Computed values

SevenNet-0 (machine-learned potential) run on LaCuAl (space group P-62m) finished: volume = 21.5 Å³ per atom
r²SCAN run on Cr2Tl (space group I4/mmm) finished: volume = 14.9 Å³ per atom
GGA-PBEsol run on monoclinic MgWO₄, (001) in-plane biaxial strain of -0.8% finished: volume = 10.8 Å³ per atom [experimental value: unstrained MgWO4 (P2/c): volume = 11.00 Å³/atom (diffraction)]
GGA-PBEsol run on monoclinic GaAl₃As₂PSb (space group Pm, No. 6), (001) in-plane biaxial strain of +0.5% finished: volume = 23.8 Å³ per atom
r²SCAN run on orthorhombic ZrPd₃Au₂ (space group Cmmm, No. 65) finished: volume = 16.5 Å³ per atom
HSE run on rutile RuO₂ finished: volume = 10.2 Å³ per atom [experimental value: volume = 10.45 Å³/atom (diffraction)]
r²SCAN run on rhombohedral Ge₃C (space group R3m, No. 160) finished: volume = 17.2 Å³ per atom
vdW-DF2 run on hexagonal BaCdOPo (space group P6₃mc, No. 186), (101̄0) in-plane biaxial strain of +1.5% finished: volume = 33.2 Å³ per atom